1. BaCaZnBi₂ (Cmc2₁, orthorhombic): PBEsol (remark: doubtful: the gap is so narrow that the bands may be crossed or inverted) calculated minimum direct band gap 0.244 eV
2. MgCdZnHgSe4 (Pmm2): PBEsol+D3(BJ) ΔEf -0.6 eV/atom
3. WMoS₃Se, isolated sheet: r2SCAN (remark: doubtful) ionization potential 6.1 eV
4. Sc₆PtSe₂ (P6̄2m, hexagonal), on the lattice of Sc6PtTe2: r2SCAN density of states N(E) averaged over approximately EF ± 0.2 eV 1.168 states/eV per atom
5. Ge₂Al₂S₅ (P3̄m1, trigonal), on the lattice of Ge2Ga2S5: HSE03 (remark: doubtful: so small a gap may close between the k-points) calculated bandgap 0.1 eV
6. ZrGe₂Si₃N₈ (Pm, monoclinic): r2SCAN (remark: doubtful) harmonic mean of the directional hole effective masses 1.443 m_0
7. RhSn2 (I4/mcm), +1% biaxial strain in the (001) plane: r2SCAN atomic volume 20 A^3/atom [measured: unstrained RhSn2 (I4/mcm): volume = 19.37 Å³/atom (diffraction)]
8. ScCdGa (P6̄m2, hexagonal): r2SCAN density of states N(E) averaged over approximately EF ± 0.2 eV 0.611 states/eV per atom, Fermi velocity averaged over the Fermi surface 4.991 10⁵ m/s
9. Fe₂CoNiGe₈ (Immm, orthorhombic), +1.6% biaxial strain in the (010) plane, other dimensions held: PBEsol+DMFT maximum PM-phase persistent d-shell moment 0.528 μB, largest instantaneous d-electron local moment 1.713 μB, QP mass enhancement 1.681
10. InGaWO₆ (P3̄1c, trigonal): r2SCAN calculated minimum direct band gap 3.192 eV
11. Ag₃Sn (P6₃/mmc, hexagonal): revTPSS calculated bandgap 0.0 eV [measured: Ag3Sn (Pmmn): band gap = 0 eV (a metal, no gap)]
12. HfZrCo2Pt2Zn2 (P-4m2): r2SCAN (remark: doubtful: it includes the strain energy of another functional's geometry) ΔEf -0.6 eV/atom
13. distorted-rutile niobium dioxide (I4₁/a, tetragonal), at 6 GPa: HSE06 wavenumber of the lowest-lying optical phonon at the Brillouin zone centre (negative if imaginary) 70.87 1/cm
14. CoPt₂Ni (P4/mmm, tetragonal): WC magnetic moment per atom 0.8 μB per atom
15. sodium hydrogen selenide (Ama2, orthorhombic): optB88-vdW atomic volume 22 A^3/atom
16. Ti₄GeN₂ (Cmcm, orthorhombic), +3% uniaxial strain along [100]: r2SCAN unit cell dimension a 3.285 Å, cell length b 10.10 Å, lattice parameter c 10.55 Å, ρ 5.544 g cm⁻³, mean distance to the closest neighbouring atom 2.147 Å, minimum first-shell distance around Ti 2.052 Å
17. BeHg₃S₄ (P4̄3m, cubic), +2.4% biaxial strain in the (001) plane, other dimensions held: HSE06 calculated minimum direct band gap 1.348 eV, strain energy 11.01 meV/atom, avg. in-plane stress (+ = tension) 3.131 GPa
18. MgPb₂SeTe₂ (Immm, orthorhombic): r2SCAN electron band mass 0.26 m_0
19. RbCrSe2 (R-3m): r2SCAN electron band mass 0.42 m_0
20. SrRhO6Br (P312): r2SCAN calculated minimum direct band gap 1.061 eV
21. Fe₆Ga₂N (P4/mmm, tetragonal), +2.4% biaxial strain in the (001) plane, other dimensions held: TM density of states N(E) averaged over approximately EF ± 0.2 eV 0.830 states/eV per atom, spin polarisation near the Fermi level -4.68 %, largest single-site spin moment (m_max) 2.406 μB
22. Co₄PtNi₃ (C2/m, monoclinic), -2.25% biaxial strain in the (100) plane, other dimensions held: MACE-MPA-0 (machine-learned potential) strain energy 21.65 meV/atom, avg. in-plane stress (+ = tension) -14.17 GPa
23. ZrTa₃Pt₂Ge₄ (P1, triclinic), P1 order with 44% unlike pairs: HSE06 (remark: doubtful: it includes the strain energy of another functional's geometry) energy relative to the Cm ordering -3.481 meV/atom
24. Ti2S3Te (P3m1): vdW-DF3-opt2 ΔEf -1.3 eV/atom